Computed values

TaMoCo₅Ni (space group P4/mmm) was studied in r²SCAN, where its net magnetic moment μ equals 0.23 Bohr magnetons per atom.
Tl3PoF (space group Pm-3m) was studied in B1WC, where its volume per atom equals 28.3 Å³/atom.
mercuric cyanamide (space group P2₁/c) (biaxial ε∥ = -1.5%, (001) plane) was studied in HSE06, where its E_onset (α = 10 μm⁻¹) equals 4.079 eV, its optical reflectance for 589 nm light equals 14.10 %, its n at 589 nm equals 2.203, its extinction coefficient k at 589 nm equals 0.000, its n at 193 nm equals 2.117 and its extinction coefficient k at 193 nm equals 0.664.
K₃Ba₆SbP₂O₃ (space group C2/m) was studied in r²SCAN, where its volume per atom equals 29.0 Å³/atom.
CdPb₂SnS₄ (space group C2/m) was studied in r²SCAN (remark: doubtful), where its ε(0) equals 209.2.
C8H8O2Te2 (space group P-1) (+1% biaxial strain in the (001) plane) was studied in r2SCAN+D3(BJ)-ATM, where its elastic strain energy equals 0.163 meV per atom and its mean in-plane stress σ∥ (positive = tensile) equals 0.214 GPa.
In the lab, unstrained C6H4S4 (P21/c) shows a volume of 14.38 Å³/atom (290 K, diffraction). Within rVV10, alpha-tetrathiafulvalene (C6H4S4) (space group P21/c) (+0.5% biaxial strain in the (001) plane) is found to have a volume per atom of 13.6 Å³/atom.
Within HSE06, YSb₂ (space group P4/nmm) (with the lattice vectors of USb₂) is found to have a computed energy gap of 0.00 eV.
MgTa2O6 (space group P42/mnm) (-4.5% biaxial strain in the (001) plane) was studied in GGA-PBEsol (remark: doubtful), where its effective mass of electrons equals 1.11 m_0.
Within GGA-PBEsol, Sn₃SeTe₂ (space group P3̄m1) (+0.5% strain applied along the [0001] axis) is found to have a volume per atom of 29.5 Å³/atom.
C₁₀H₄Br₄N₂ (space group Cc) (external pressure of 4 GPa) was studied in r2SCAN+D3(BJ), where its lowest zone-centre optic mode frequency (negative when imaginary) equals 48.47 cm⁻¹.
Ti₂PdNiSi₄ (space group Pm) was studied in rev-vdW-DF2, where its average DOS within approximately ±0.2 eV of the Fermi level equals 0.411 states/eV per atom.
Within Stillinger-Weber (force field), HgCd₄S₂Te₃ (space group R3m) is found to have a lowest zone-centre optic mode frequency (negative when imaginary) of 31.32 cm⁻¹.
Within GGA-PBEsol, Mg₂Hg₃S₄Se (space group I4̄m2) is found to have a K0 of 57 GPa.
Within r²SCAN, Ta₃Co₃Cu₄ (space group P3m1) is found to have a net magnetic moment μ of 0.54 Bohr magnetons per atom.
Sn3Se5Te (space group R3) was studied in r2SCAN+D3(BJ), where its ρ equals 5.910 g/cm³, its average nearest-neighbour interatomic distance equals 2.732 Å, its unit-cell parameter a equals 6.713 Å, its lattice parameter c equals 18.97 Å and its Sn-site bond length averaged over the 6 nearest neighbours equals 2.753 Å.